First-principles data

In experiments on Al2O3 (R-3c), the bulk modulus is 257 GPa (corundum, isothermal). When α-Al2O3 (R-3c) is calculated with r2SCANh, the bulk modulus is 263 GPa.
Experimentally, CaAl2 (Fd-3m) has a bulk modulus of 47 GPa. We ran PBE+D3 on C15 CaAl2 and found that its bulk modulus is 61 GPa.
In experiments on B4 W1 (hexagonal hP10, P63/mmc), the bulk modulus is 262.5 GPa (single crystal, 295 K, single-crystal X-ray diffraction under pressure to 54 GPa). We ran HSE on B4 W1 (P63/mmc, No. 194) and found that its bulk modulus is 316 GPa.
Experiment gives GeO2 (P42/mnm) a bulk modulus of 265 GPa (rutile). When argutite (GeO2) is calculated with PBEsol, Reuss's bound at 300 K, on the crystal relaxed again in that, the bulk modulus is 209 GPa.
Experimentally, ZnFe2O4 (Fd-3m) has a bulk modulus of 182.4 GPa (from ultrasonic elastic constants of Li et al.). When spinel ZnFe2O4 (Fd-3m) is calculated with PBE+U, the bulk modulus is 159 GPa.
Measurements on SrSe (Fm-3m) find a bulk modulus of 45.2 GPa (powder). We ran revPBE+D3 on rock-salt SrSe (Fm-3m) and found that its bulk modulus is 44 GPa.
Experimentally, Ti2GeC (P63/mmc) has a bulk modulus of 211 GPa (298 K, compression). We ran r2SCAN+rVV10 on Ti2GeC MAX phase and found that its bulk modulus is 170 GPa.
In experiments on LiLuF4 (I41/a), the bulk modulus is 85 GPa (scheelite, 298 K, Birch-Murnaghan fit, synchrotron powder XRD). We ran PBEsol, Reuss's bound at 300 K, on the crystal relaxed again in that on LiLuF4 (I41/a) and found that its bulk modulus is 82 GPa.
As measured, Ti3SiC2 (P63/mmc) has a bulk modulus of 185.6 GPa. When α-Ti3SiC2 is calculated with rVV10, the bulk modulus is 179 GPa.
Measurements on CaMgSiO4 (Pnma) find a bulk modulus of 113 GPa (monticellite, 300 K). We ran PET-OMat, Reuss's bound at 300 K, on a structure that the potential relaxed and DFT didn't on CaMgSiO4 olivine and found that its bulk modulus is 92 GPa.
Measurements on WB (I41/amd) find a bulk modulus of 381 GPa (powder, radial X-ray diffraction in a diamond anvil cell to 36 GPa). When alpha-WB (I41/amd, No. 141) is calculated with revPBE, the bulk modulus is 335 GPa.
When Na3Li(SO4)2·6H2O (R3c, No. 161) is calculated with revPBE, the bulk modulus is 22 GPa.
Experimentally, CaMgSi2O6 (C2/c) has a bulk modulus of 111.8 GPa (pyroxene, 300 K, isothermal). When diopside (CaMgSi2O6) (C2/c, No. 15) is calculated with vdW-DF-cx, the bulk modulus is 110 GPa.
When Os (P63/mmc) is measured, the bulk modulus is 390 GPa (polycrystal, pressure derivative fixed at 4, hydrostatic-equivalent angle 54.7 deg, radial X-ray diffraction). When Os (P63/mmc) is calculated with r2SCAN+D4, the bulk modulus is 437 GPa.
Experiment gives CrB2 (P6/mmm) a bulk modulus of 240.2 GPa (single crystal, 300 K, rectangular parallelepiped resonance). We ran revPBE+D3 on AlB2-type CrB2 (P6/mmm, No. 191) and found that its bulk modulus is 280 GPa.
As measured, Gd3Ga5O12 (Ia-3d) has a bulk modulus of 172 GPa (garnet, single crystal, 298 K, from single-crystal stiffnesses). We ran PBE+D3 on Gd3Ga5O12 (Ia-3d) and found that its bulk modulus is 159 GPa.
Experimentally, FeSe2 (Pnnm) has a bulk modulus of 114.1 GPa (marcasite type (ferroselite), single crystal, 298 K, third-order Birch-Murnaghan fit, pressure derivative fixed at 4.6, X-ray diffraction under pressure). We ran rev-vdW-DF2 on ferroselite (FeSe2) and found that its bulk modulus is 126 GPa.
Measurements on Ta4AlC3 (P63/mmc) find a bulk modulus of 261 GPa (powder, anvil cell compression). When Ta4AlC3 MAX phase is calculated with revTPSS, the bulk modulus is 249 GPa.
Experiment gives In2O3 (Ia-3) a bulk modulus of 184 GPa (powder, synchrotron XRD in diamond anvil cell at room temperature). We ran optB86b-vdW on bixbyite In2O3 (Ia-3, No. 206) and found that its bulk modulus is 153 GPa.
Experimentally, ZnAl2O4 (Fd-3m) has a bulk modulus of 201.7 GPa (normal spinel, high-pressure powder X-ray diffraction). When ZnAl2O4 spinel (Fd-3m) is calculated with PBE+D3, the bulk modulus is 197 GPa.
Experimentally, CuZn (Pm-3m) has a bulk modulus of 116.2 GPa (from measured elastic constants). When β-brass (CuZn) (Pm-3m) is calculated with revPBE+D3, the bulk modulus is 145 GPa.
Measurements on PrRu4P12 (Im-3) find a bulk modulus of 207 GPa (give or take 12, at room temperature, by x-ray diffraction under pressure, on a powder). We ran PBE+D3 on filled skutterudite PrRu4P12 and found that its bulk modulus is 178 GPa.
In the lab, Ti2AlC (P63/mmc) shows a bulk modulus of 144 GPa (MAX phase). When Ti2AlC MAX phase (P63/mmc, No. 194) is calculated with optB86b-vdW, the bulk modulus is 142 GPa.
Measurements on YTiO3 (Pnma) find a bulk modulus of 163 GPa (GdFeO3-type perovskite, isothermal, from high-pressure compression). We ran PBE+D3 on perovskite YTiO3 and found that its bulk modulus is 192 GPa.